Computed values

Q: What does PBE give for cubic SnZrBa₂O₆ (space group Fm3̄m, cubic)?
A: The average electron effective mass is 0.45 mₑ.

Q: What does LDA give for cubic strontium tin oxide (space group Pm3̄m, cubic) (-1% uniaxial strain parallel to [111])?
A: The average electron effective mass is 0.17 mₑ.

In the lab, unstrained ZnSe (cubic, F-43m) shows a density of 5.26 g/cm³.
Task: estimate the PBEsol result for zinc blende ZnSe (+2.4% uniaxial strain parallel to [110]).
Answer: mass per unit volume 5.301 g/cm^3, mean nearest-neighbour (NN) spacing 2.443 Å, minimum first-shell distance around Se 2.443 Å, first-shell Se bond distance (max.) 2.456 Å and average lateral strain -0.720 %

Q: What does AM05 give for cubic Sc₃GaN₄ (space group P4̄3m, cubic)?
A: The average volume per atom is 13.5 Å³ per atom.

Task: estimate the GW (G0W0@PBE) result for monoclinic PdZrS₄ (space group P2/m, monoclinic) (biaxially strained by -1.2% in the (100) plane).
Answer: theoretical band gap 0.73 eV

Q: What does PBEsol give for trigonal Cu₂Ir (space group P3̄m1, trigonal) (biaxially strained by -4.5% in the (0001) plane)?
A: The average volume per atom is 11.8 Å³ per atom.

Q: What does rev-vdW-DF2 give for a sheet of GeSb2Se2Te2?
A: The theoretical minimum direct band gap is 0.334 eV.

Q: What does PBEsol give for monoclinic ZrGeSi₂O₈ (space group Pm, monoclinic)?
A: The average distance from the Zr site to its 6 nearest neighbors is 2.054 Å.

Q: What does PBEsol give for monoclinic PtRhFe₂B₄ (space group Pm, monoclinic)?
A: The electronic density of states near the Fermi level (within about 0.2 eV) is 0.567 states/eV per atom, the spin polarization near the Fermi level is -51.04 % and the maximum local spin moment is 0.804 μ_B.

Task: estimate the SevenNet-l3i5 (machine-learned potential) result for cubic WNb (space group Pm3̄m, cubic).
Answer: average volume per atom 17.1 Å³ per atom

Q: What does PBEsol give for YTaCu2Si4 (space group P4mm) (+1.6% biaxial strain in the (110) plane)?
A: The (110) out-of-plane strain is -0.858 %.

Q: What does PBE give for monoclinic SnSi₂O₆ (space group C2, monoclinic) (+3% uniaxial strain parallel to [100])?
A: The theoretical band gap is 3.39 eV.

Q: What does r2SCAN give for trigonal Al₂In₄P₃Sb₃ (space group P3m1, trigonal) (+0.75% uniaxial strain parallel to [0001])?
A: The theoretical band gap is 0.00 eV.

Task: estimate the HSE06 result for rhombohedral SnCu₃CdSiO₈ (space group R3m, rhombohedral) (biaxially strained by -1% in the (0001) plane).
Answer: maximum local spin moment 0.752 μ_B

Task: estimate the HSE06@PBE result for cubic rubidium auride (space group Pm3̄m, cubic).
Answer: theoretical band gap 0.49 eV

Task: estimate the PBEsol result for rhombohedral Al₂In₃PSb₄ (space group R3m, rhombohedral).
Answer: average volume per atom 30.5 Å³ per atom

Task: estimate the PBE+U result for orthorhombic MnGd₃B₇ (space group Cmcm, orthorhombic).
Answer: maximum local spin moment 6.980 μ_B

Q: What does CHGNet 0.3.0 (machine-learned potential) give for a two-dimensional structure of zirconium(IV) telluride (uniaxial strain of +1% parallel to the shortest primitive vector, no Poisson relaxation) (remark: without LO-TO splitting)?
A: The ω_max(Γ) is 122 cm⁻¹.

Q: What does PBEsol give for rhombohedral Al₄NiPt₃ (space group R3, rhombohedral) (biaxially strained by +2.4% in the (0001) plane)?
A: The lattice parameter along the a axis is 6.970 Å, the c is 8.142 Å, the mass per unit volume is 10.94 g/cm^3, the mean nearest-neighbour (NN) spacing is 2.521 Å, the minimum first-shell distance around Pt is 2.540 Å and the first-shell Pt bond distance (max.) is 3.132 Å.

Task: estimate the PBEsol result for orthorhombic Al₄Tb (space group Imma, orthorhombic) (biaxially strained by -1% in the (001) plane).
Answer: average volume per atom 18.2 Å³ per atom

Experimentally, unstrained ZnS (F-43m) has a highest zone-centre phonon of 276.9 cm⁻¹ (inelastic neutron scattering at room temperature).
Q: What does PBE give for wurtzite zinc(II) sulfide (-3% uniaxial strain parallel to [11̄00]) (remark: without LO-TO splitting)?
A: The ω_max(Γ) is 325 cm⁻¹.

Task: estimate the r2SCAN result for MoCo2 (space group Fd-3m) (remark: doubtful).
Answer: E_f 0.06 eV atom⁻¹

Q: What does MACE-MPA-0 (machine-learned potential) give for monoclinic NiRuSi₂ (space group P2₁, monoclinic) (biaxially strained by -1% in the (001) plane)?
A: The E_strained − E_unstrained is 2.346 meV atom⁻¹ and the average of the two in-plane principal stresses (tension taken as positive) is -3.146 GPa.

Q: What does rigid-ion Morse (force field) give for TiSiO4 (space group P-3m1) (at 4 GPa)?
A: The average volume per atom is 19.3 Å³ per atom.